We ran PBE+D3(BJ) on a trigonal ordered Cd0.25Zn0.75S(11-20) slab in P3m1 (5.9 Å film) and found that its calculated smallest direct gap is 2.661 eV. In experiments on Cd0.25Zn0.75S (alloy, P63mc), the band gap is 3.2 eV (film, optical absorption).
When a monoclinic PdCu5(100) slab in C2/m (12.7 Å film) is calculated with PBE, the mean distance to the nearest neighbour is 2.561 Å, the distance between the film's outermost nuclei is 10.67 Å and the shortest distance between two atoms is 2.524 Å.
We ran HSE06 on the (100) surface of MgGeO3 in C2/m (18.5 Å film) and found that its calculated band gap is 4.62 eV. When bulk MgGeO3 (Pbca) is measured, the optical gap is 5.68 eV (polycrystal, 295 K, diffuse reflectance).
We ran PBE on rhombohedral ordered AlP0.6As0.4 in R3m and found that its mean electron effective mass is 0.33 m_e.
We ran PBE on hexagonal CuZn3 in P63/mmc and found that its lattice constant a is 5.444 Å, its lattice constant c is 4.267 Å, its density is 7.875 g/cm³, its mean distance to the nearest neighbour is 2.634 Å and its shortest distance between two atoms is 2.634 Å.
We ran HSE06@PBE on an isolated sheet of monoclinic ordered MoS0.5Se1.5 in Cm (3 layers) and found that its calculated band gap is 1.30 eV.
We ran rev-vdW-DF2 on a neutral Te vacancy (site 3 of 5) in Sc2AuGaTe5 in P3m1 (36-atom cell, from the pure elements) and found that its formation energy is 1.61 eV.
We ran r²SCAN on Ta_Al⁰ in monoclinic AlTaO4 in P2/c (24-atom cell, from the pure elements) (remark: doubtful: it includes the strain energy of another functional's geometry) and found that its formation energy is 3.66 eV.
When B_C in orthorhombic Si2CGe in Pmn21 (25% B) is calculated with r²SCAN+D3(BJ), the density of states within about 0.4 eV of the Fermi level is 0.065 states/eV per atom.
When trigonal ordered GaSe0.5S0.5 in P-3m1 is calculated with PET-OMAD-S+D3(BJ) (machine-learned potential), the volume is 21.5 Å³/atom.
We ran PW91+U on a chalcopyrite CuAlS2(110) slab in I-42d (7.6 Å film) and found that its electron affinity is 3.80 eV.
We ran PBEsol on a trigonal B2NP(11-20) slab in P3m1 (5.8 Å film) and found that its electron affinity is 4.48 eV.
When an orthorhombic BaSi(100) slab in Cmcm (9.9 Å film) is calculated with r²SCAN, the density of states within about 0.2 eV of the Fermi level is 0.627 states/eV per atom.
When a cubic Pt(001) slab in Fm-3m (11.7 Å film) is calculated with CHGNet 0.3.0 (machine-learned potential), the surface energy is 1.28 J/m2. When Pt (Fm-3m) is measured, the mean surface energy is 2.28 J/m² (solid at melting point).
We ran AM05 on TaMoCN in P3m1 and found that its density of states within about 0.4 eV of the Fermi level is 0.316 states/eV per atom.
When orthorhombic TaNb5N6 in Pmm2 is calculated with PBEsol, the lattice constant a is 2.933 Å, the lattice constant b is 8.580 Å and the lattice constant c is 5.078 Å.
When orthorhombic CoPt2Ni in Pmmm is calculated with LDA (VWN), the net magnetic moment is 0.77 μB/atom.
We ran PBEsol on a cubic TiCo(110) slab in Pm-3m (12.5 Å film) and found that its mean distance to the nearest neighbour is 2.487 Å, its distance between the film's outermost nuclei is 10.57 Å and its shortest distance between two atoms is 2.358 Å.
We ran revTPSS on V_N⁰ in hexagonal TaNb2N3 in P-62m (36-atom cell, from the pure elements) (remark: doubtful: it includes the strain energy of another functional's geometry) and found that its formation energy is 4.50 eV.
When a neutral Sn vacancy in ZrSnTe in P4/nmm (24-atom cell, from the pure elements) is calculated with revPBE (remark: doubtful: it includes the strain energy of another functional's geometry), the formation energy is 0.08 eV.
We ran HSE06 on hexagonal BN in P-6m2 and found that its calculated band gap is 5.62 eV. Experimentally, it has an optical gap of 6.04 eV (deep-UV cryogenic micro-photoluminescence of the exciton).
When hexagonal Hg3AsSe3SI in P63mc is calculated with r²SCAN+D3(BJ), the formation energy is -0.29 eV/atom.
We ran PBE on MgZn2-type ScRu2 and found that its density of states within about 0.4 eV of the Fermi level is 1.060 states/eV per atom.
We ran PBE+D3(BJ) on an isolated sheet of monoclinic NbMoS4 in Cm (3 layers) and found that its mean distance to the nearest neighbour is 2.417 Å, its height between the outermost atoms is 14.90 Å and its mean spacing of the layers is 5.876 Å.